Q: What does LDA give for rutile-type tantalum(IV) oxide?
A: The density is 10.30 g/cm³, the mean distance to the nearest neighbour is 1.997 Å, the lattice constant a is 4.915 Å, the lattice constant c is 2.842 Å and the mean distance from the Ta site to its 6 nearest neighbours is 2.033 Å.
Experimentally, it has a density of 10 g/cm³ (tetragonal, 298 K) and a = 4.709, c = 3.065 Å (tetragonal).

Q: What does PBE give for chlorargyrite (silver(I) chloride) (uniaxial strain ε = -0.8% along [001])?
A: The density is 5.411 g/cm³, the mean distance to the nearest neighbour is 2.780 Å, the shortest distance from Ag to its first shell of neighbours is 2.780 Å, the longest distance from Ag to its first shell of neighbours is 2.812 Å and the mean transverse strain is 0.343 %.
When unstrained AgCl (Fm-3m) is measured, the density is 5.56 g/cm³ (single crystal, 293 K).

Task: estimate the PBE result for TiCu (P4/mmm).
Answer: density 6.297 g/cm³, mean distance to the nearest neighbour 2.672 Å, lattice constant a 3.070 Å, lattice constant c 3.117 Å and shortest distance from Cu to another atom 2.672 Å
When TiCu (P4/mmm) is measured, a = 3.14, c = 2.856 Å (δ, L1_0). When TiCu (amorphous) is measured, the density is 6.25 g/cm³.

Q: What does PBEsol give for AuS (F-43m)?
A: The density is 8.834 g/cm³, the mean distance to the nearest neighbour is 2.409 Å, the lattice constant a is 5.563 Å and the shortest distance from Au to another atom is 2.409 Å.

Q: What does PBE give for SnSiO4 (Cmmm)?
A: The density is 5.708 g/cm³, the mean distance to the nearest neighbour is 1.854 Å, the lattice constant a is 6.328 Å, the lattice constant b is 6.506 Å, the lattice constant c is 2.979 Å and the mean distance from the Sn site to its 6 nearest neighbours is 2.059 Å.

Q: What does rev-vdW-DF2 give for NbWSe4 (P-6m2)?
A: The density is 7.679 g/cm³, the mean distance to the nearest neighbour is 2.569 Å, the lattice constant a is 3.375 Å, the lattice constant c is 12.99 Å and the mean distance from the Se site to its 3 nearest neighbours is 2.569 Å.

Task: estimate the PBE result for Cd2HfN4Si (Pc).
Answer: density 7.227 g/cm³, mean distance to the nearest neighbour 1.961 Å, lattice constant a 5.612 Å, lattice constant b 6.995 Å, lattice constant c 5.707 Å and β of the conventional cell 90.42 °

Q: What does PBE give for Al2Ge2KLa (Pmm2)?
A: The density is 4.089 g/cm³, the mean distance to the nearest neighbour is 2.778 Å, the lattice constant a is 4.327 Å, the lattice constant b is 4.722 Å, the lattice constant c is 7.498 Å and the mean distance from the K site to its 12 nearest neighbours is 3.453 Å.

Task: estimate the PBEsol result for L12 In3Y.
Answer: density 7.560 g/cm³, mean distance to the nearest neighbour 3.229 Å, lattice constant a 4.566 Å and mean distance from the In site to its 12 nearest neighbours 3.229 Å
In the lab, In3Y (Pm-3m) shows a = 4.6 Å (diffraction).

Q: What does PBE give for CoCuSi2 (Pmn2_1)?
A: The density is 5.902 g/cm³, the mean distance to the nearest neighbour is 2.294 Å, the lattice constant a is 3.390 Å, the lattice constant b is 5.210 Å, the lattice constant c is 5.693 Å and the mean distance from the Cu site to its 10 nearest neighbours is 2.523 Å.

Q: What does PBE give for CaCdMg10 (P6/mmm)?
A: The density is 2.092 g/cm³, the mean distance to the nearest neighbour is 3.089 Å, the lattice constant a is 5.960 Å, the lattice constant c is 10.21 Å and the mean distance from the Mg site to its first shell of neighbours is 3.045 Å.

Q: What does PBEsol give for AsPb (P-6m2)?
A: The density is 9.636 g/cm³, the mean distance to the nearest neighbour is 3.236 Å, the lattice constant a is 3.267 Å, the lattice constant c is 5.260 Å and the mean distance from the As site to its 12 nearest neighbours is 3.252 Å.